crystal & space group & system & theory & remark & result & measured \\
\hline
SnGeS2 & Cc, monoclinic & - & vdW-DF-C09 & - & calculated band gap 0.8 eV & - \\
KNaBi2Hf4O12 & Pmm2 & +1% biaxial strain in the (100) plane & HSE06@PBE & - & calculated Eg^dir 5.084 eV & - \\
InGa2Bi3 & P3m1 & +1.6% biaxial strain in the (0001) plane & SevenNet-l3i5 (machine-learned potential) & - & volume per atom 36 Å³ per atom & - \\
Tb2Ni12As7 & P-6 & - & PBE & - & volume per atom 14 Å³ per atom & - \\
WSnS3Te & P3m1, trigonal & - & r2SCAN+rVV10 & doubtful: it includes the strain energy of another functional's geometry & formation energy -0.3 eV atom⁻¹ & - \\
CsTlClBr & P4mm, tetragonal & - & PET-MAD-S 1.6 (machine-learned potential) & - & volume per atom 41 Å³ per atom & - \\
Ba2PbHfO6 & P4/mmm, tetragonal & - & r2SCAN & - & volume per atom 15 Å³ per atom & - \\
cubic yttrium(III) oxide & Ia-3, cubic & pressure: 4 GPa & PBEsol & - & volume per atom 14 Å³ per atom & Y2O3 (Ia-3) at ambient pressure: volume 14.89 Å³/atom (diffraction) \\
NbWMo2S8 & Pmm2, orthorhombic & - & GFN1-xTB (tight binding) & - & volume per atom 17 Å³ per atom & - \\
W3MoSe6Te2 & Pmm2, orthorhombic & - & r2SCAN & doubtful: it includes the strain energy of another functional's geometry & formation energy -0.5 eV atom⁻¹ & - \\
HfZrTiSe6 & R3, rhombohedral & - & PBE+D3(BJ) & - & unit-cell parameter a 6.323 angstrom; c-axis lattice parameter 17.95 angstrom; ρ_calc 6.342 g/cm^3; average nearest-neighbour interatomic distance 2.597 angstrom & - \\
BeF2 & P6222 & - & GLLB-SC & - & calculated Eg^dir 14.63 eV & - \\
rock-salt NbC & Fm-3m & - & r2SCAN & - & formation energy -0.7 eV atom⁻¹ & formation enthalpy -134.9 kJ/mol, or -0.6991 eV/atom (298 K) \\
PbSi3CGe3 & Cm & - & PBEsol & - & average first-shell bond length around the Pb site 2.368 angstrom & - \\
Sb2STe2 & - & two-dimensional crystal, isotropic in-plane strain of +1.5% & SevenNet-l3i5 (machine-learned potential) & without LO-TO splitting & maximum zone-center phonon frequency (no LO-TO splitting) 233 1/cm & - \\
YSc2InN4 & I4/mmm, tetragonal & - & PBE & doubtful: it includes the strain energy of another functional's geometry & formation energy -1.2 eV atom⁻¹ & - \\
SrPbPI & Pmm2 & on the lattice of SrPbAsI & HSE06@PBE & - & calculated band gap 0.6 eV & - \\
GeSiO4 & P-4m2 & at 5 GPa & PBEsol & doubtful & average distance from the Ge site to its 4 nearest neighbors 1.758 angstrom & - \\
SrCuCrF6 & P-31c, trigonal & - & PBE+U & - & formation energy -3.0 eV atom⁻¹ & - \\
SrSnTi2S6 & P4/mmm, tetragonal & - & PBE & - & ρ_calc 3.798 g/cm^3; average nearest-neighbour interatomic distance 2.575 angstrom; unit-cell parameter a 4.763 angstrom; c-axis lattice parameter 9.526 angstrom; average distance from the S site to its 2 nearest neighbors 2.382 angstrom & - \\
In2Ga2PAs2Sb & Pmm2, orthorhombic & under uniaxial strain of -0.8% in the [001] direction & PBEsol & - & energy relative to the unstrained structure 0.301 meV/atom; axial stress under uniaxial loading (tensile positive) -0.444 GPa & - \\
PbAl2HfO6 & Imm2, orthorhombic & - & HSE06@PBE & - & calculated Eg^dir 4.870 eV & - \\
BN & - & sheet, +2.4% biaxial strain in its plane & r2SCAN & - & ionization potential (IP) 6.1 eV & - \\
wurtzite CdS & P63mc & - & r2SCAN+D3(BJ) & - & polycrystalline shear modulus in the Voigt-Reuss-Hill approximation 16.24 GPa; polycrystalline Young's modulus (Hill) 44.86 GPa; stiffness matrix element C11 85.77 GPa; stiffness matrix element C12 54.72 GPa; stiffness matrix element C13 47.38 GPa & shear modulus 15 GPa, Young's modulus 42 GPa, C11 87 GPa (hexagonal, single crystal, 298 K), C12 52.1 GPa (hexagonal (6mm), single crystal), C13 51 GPa \\